NbScSiGe (Pmc21); SevenNet-l3i5 (machine-learned potential); incompressibility 144 GPa
Fe3CoPtNi (P4mm); DFT-PBEsol; net magnetic moment μ 1.84 μB/atom
Ti2YLaO6 (P4/mmm); DFT (LDA); density of electronic states g(E) within roughly 0.2 eV on either side of the Fermi level 0.350 states/eV per atom
ordered MoSi0.5Ge1.5 (Pm); PET-OMat-S (machine-learned potential); Hill-averaged shear modulus GH 95.51 GPa; VRH Young's modulus 237.3 GPa; Poisson's ratio (Voigt–Reuss–Hill average) 0.242; longitudinal acoustic velocity (polycrystalline average) 6.019 km s⁻¹; polycrystalline transverse sound velocity 3.511 km s⁻¹; elastic Debye temperature θD 463.6 K
ordered KCl0.5Br0.5 (P4/mmm); MACE-MPA-0 (machine-learned potential); incompressibility 16 GPa
NbO2 (I41/amd), -0.5% uniaxial strain along [110]; PET-MAD-S 1.6 (machine-learned potential); volume per atom 11.9 Å³ per atom; vs measured: unstrained NbO2 (I41/a): volume = 11.72 Å³/atom (diffraction)
NiPtGeSi (Pm), (001) in-plane biaxial strain of +2.4%; PET-MAD-S 1.6 (machine-learned potential); volume per atom 14.5 Å³ per atom
Nb7ZrN8 (Cmmm); DFT-r2SCAN; volume per atom 10.9 Å³ per atom
AlFeCrSb (P21), -2% [001] uniaxial strain; DFT-PBE; net magnetic moment μ 0.99 μB/atom
niobium phosphide (NbP) (P-6m2), (10-10) in-plane biaxial strain of -0.75%; WC+SOC; density of electronic states g(E) within roughly 0.2 eV on either side of the Fermi level 0.319 states/eV per atom; mean carrier speed at the Fermi energy 3.061 10⁵ m/s
monoclinic ZrO2 (P21/c); PET-OMAD-S (machine-learned potential); incompressibility 158 GPa; vs measured: bulk modulus = 159 GPa (powder, 298 K, synchrotron X-ray diffraction under hydrostatic pressure)
BiTlCs2Br6 (Fm-3m), (001) plane strained biaxially by +1.5%, remaining dimensions unchanged; PET-OMat-S (machine-learned potential); strain-induced change in total energy 2.067 meV/atom; average in-plane normal stress (+ tensile, − compressive) 0.475 GPa
rock-salt indium nitride, using the ZrN cell parameters; DFT-PBE; Hill-averaged shear modulus GH 118.5 GPa; VRH Young's modulus 301.7 GPa; C11 364.0 GPa; C12 150.5 GPa; C44 127.0 GPa
TiNbSi4 (F222); DFT-PBEsol; lattice constant a 4.778 Å; b-axis length 8.244 Å; c-axis lattice parameter 8.584 Å; mass density 4.972 g/cm^3; mean NN distance 2.535 Å; shortest Si–X distance (X in the first shell) 2.519 Å
InZr2B (P63/mmc); MACE-MPA-0 (machine-learned potential); formation energy from the elements -0.47 eV atom⁻¹
Hf3N2O3 (Cmc21); DFT-r2SCAN; calculated band-gap energy 3.76 eV